First-principles data

Q: What does hybrid DFT (HSE06) give for Rb2NaInI4 in P2/m?
A: The unit-cell edge length a is 8.716 Å, the unit cell dimension b is 5.023 Å, the unit-cell edge length c is 8.753 Å, the mass density is 3.747 g cm⁻³, the mean nearest-neighbour (NN) spacing is 3.472 Å and the conventional unit cell angle β is 109.2 deg.

Q: What does DFT (r2SCAN) give for SnPbGe7Si in Cm?
A: The mass density is 5.667 g cm⁻³, the mean nearest-neighbour (NN) spacing is 2.496 Å, the unit-cell edge length a is 21.55 Å, the unit cell dimension b is 4.136 Å, the unit-cell edge length c is 5.896 Å and the conventional unit cell angle β is 105.9 deg.

Task: estimate the HSE12s+SOC result for CuAl2Se3I in Cm (at 8 GPa).
Answer: calculated band gap 2.4 eV

Q: What does vdW-DF-cx give for Ti2Nb2N3 in I4/mmm (on the lattice of Ti2Mo2N3)?
A: The DOS near E_F (about ±0.2 eV) is 0.455 states/eV per atom.

Task: estimate the DFT (PBEsol) result for Ga3NPSb in P3m1 (at 8 GPa) (remark: doubtful).
Answer: DOS near E_F (about ±0.2 eV) 0.206 states/eV per atom

Q: What does DFT (PBEsol) give for SrWO4 in Cmc2_1?
A: The calculated band gap is 2.2 eV.

Task: estimate the PET-OMAD-S (machine-learned potential) result for Ti3Ir2Pt in P4/mmm (+2.4% biaxial strain in the (001) plane, other dimensions held).
Answer: minimum optical phonon frequency ω_min at the Γ point (imaginary modes negative) 53.00 1/cm

Q: What does PET-OMat-S (machine-learned potential) give for LaPdHgGa2 in F222?
A: The cell volume per atom is 21 Å³/atom.

Task: estimate the r²SCAN+D3(BJ) result for Rb2NbSeCl5 in I4mm.
Answer: calculated band gap 1.8 eV

Task: estimate the DFT (PBEsol) result for ordered InTe0.5S0.5 in Pmn2_1 (-1% uniaxial strain along [001]) (remark: doubtful: it relaxed to a cell whose proportions differ from the given one's by over 8%).
Answer: minimum optical phonon frequency ω_min at the Γ point (imaginary modes negative) 31.70 1/cm, average ε_∞ 14.43 and n_avg (long-wavelength limit, mean over directions) 3.799

Task: estimate the DFT (PBEsol) result for RuAl2 in Pnma.
Answer: cell volume per atom 14 Å³/atom

Task: estimate the optB86b-vdW result for Sn3Se4Te2 in P-3m1 (+1.6% uniaxial strain along [11-20]).
Answer: DOS near E_F (about ±0.2 eV) 0.230 states/eV per atom

Q: What does MS0 give for LaScN2 in Cmmm (on the lattice of YScN2)?
A: The DOS near E_F (about ±0.4 eV) is 0.125 states/eV per atom.

Task: estimate the SevenNet-l3i5 (machine-learned potential) result for KCuO in I4/mmm (-3% biaxial strain in the (001) plane).
Answer: cell volume per atom 19 Å³/atom
Measurements on unstrained KCuO (I4/mmm) find a volume of 19.82 Å³/atom (diffraction).

Q: What does PET-OMAD-S (machine-learned potential) give for CoAs2 in P21/c (remark: without LO-TO splitting)?
A: The highest phonon wavenumber at q = 0 (without LO–TO splitting) is 320 1/cm.

Task: estimate the DFT (r2SCAN) result for SnTaNbO6 in Cm (-0.5% biaxial strain in the (001) plane).
Answer: cell volume per atom 15 Å³/atom

Task: estimate the vdW-DF-cx result for Mg2ScWS3O3 in P1 (remark: doubtful: a missing or small moment may come from starting with too little spin, or none).
Answer: DOS near E_F (about ±0.2 eV) 0.330 states/eV per atom

Task: estimate the hybrid DFT (HSE06) result for NbCo3Al2 in P4/mmm.
Answer: calculated band gap 0.0 eV

Q: What does PBEsol+DMFT give for FePt3 in P4/mmm?
A: The maximum long-time d-shell magnetic moment in the paramagnetic phase is 2.872 μ_B and the maximum short-time (τ = 0) d-shell moment is 3.021 μ_B.

Q: What does r²SCAN+rVV10 give for Zr2V3Ir in R-3m?
A: The formation enthalpy is -0.5 eV/atom.

Q: What does DFT (r2SCAN) give for ordered TaAs0.5P0.5 in Imm2?
A: The DOS near E_F (about ±0.2 eV) is 0.121 states/eV per atom, the direction-averaged ω_p is 1.570 eV and the direction-averaged ρλ is 107.1 10⁻¹⁶ Ω m².

Q: What does GAM give for Sn3InO in Pm-3m (remark: without LO-TO splitting)?
A: The highest phonon wavenumber at q = 0 (without LO–TO splitting) is 112 1/cm.

Task: estimate the hybrid DFT (HSE06) result for AlVO4 in F-43m.
Answer: unit-cell edge length a 7.930 Å, mass density 1.890 g cm⁻³, mean nearest-neighbour (NN) spacing 1.698 Å, smallest first-neighbour distance of oxygen 1.688 Å and distance from O to its farthest first-shell neighbor 1.745 Å

Q: What does rVV10 give for SnPt3S8 in C2/m (on the lattice of SnPt3Se8)?
A: The calculated band gap is 0.5 eV.